First-principles data

With a Pourbaix diagram (r2SCAN+rVV10, with tabulated energies of ions and oxides), we obtain for Cs2 Ni3 Se4 in Fmmm a largest share of its atoms other than O and H that dissolve or leave as gas at pH 7 from −0.7 to 0.7 V of 100 %, a volume of the solids with oxygen that it turns into where it is least stable at pH 7 from −0.7 to 0.7 V, over its own of 0.0 and a largest driving force to decompose in water at pH 7 from −0.7 to 0.7 V of 0.74 eV per atom.
With a Pourbaix diagram (r2SCAN, with tabulated energies of ions and oxides), we obtain for ThOSe in P4/nmm a largest share of its atoms other than O and H that dissolve or leave as gas at pH 7 from −0.7 to 0.7 V of 50 %, a volume of the solids with oxygen that it turns into where it is least stable at pH 7 from −0.7 to 0.7 V, over its own of 0.8 and a largest driving force to decompose in water at pH 7 from −0.7 to 0.7 V of 0.74 eV per atom.
Calculations on Hg1 Se2 Sr1 in Pnma with a Pourbaix diagram (r2SCAN+rVV10, with tabulated energies of ions and oxides) yield a largest share of its atoms other than O and H that dissolve or leave as gas at pH 7 from −0.7 to 0.7 V of 75 %, a volume of the solids with oxygen that it turns into where it is least stable at pH 7 from −0.7 to 0.7 V, over its own of 0.0 and a largest driving force to decompose in water at pH 7 from −0.7 to 0.7 V of 0.70 eV per atom.
With a Pourbaix diagram (r2SCAN, with tabulated energies of ions and oxides), we obtain for chalcopyrite AgGaTe2 a largest share of its atoms other than O and H that dissolve or leave as gas at pH 7 from −0.7 to 0.7 V of 50 %, a volume of the solids with oxygen that it turns into where it is least stable at pH 7 from −0.7 to 0.7 V, over its own of 0.4 and a largest driving force to decompose in water at pH 7 from −0.7 to 0.7 V of 0.97 eV per atom.